{"compound": "SnPtS2Se2", "space_group": "P3m1", "system": "uniaxially strained by +1.2% along [1-100]", "method": "HSE06@PBE", "calculated smallest direct gap [eV]": 1.819}
{"compound": "LaAs", "space_group": "F-43m", "experiment": "LaAs (Fm-3m): volume 28.72 Å³/atom (diffraction)", "method": "RPBE", "volume [Å³/atom]": 41}
{"compound": "TiP (titanium phosphide)", "space_group": "Fm-3m", "method": "r2SCAN", "bulk modulus [GPa]": 143}
{"compound": "ZnMn2Te3", "space_group": "P-3m1", "method": "PBE", "density of states within about 0.4 eV of the Fermi level [states/eV per atom]": 0.308, "largest spin moment on one atom [μB]": 4.088}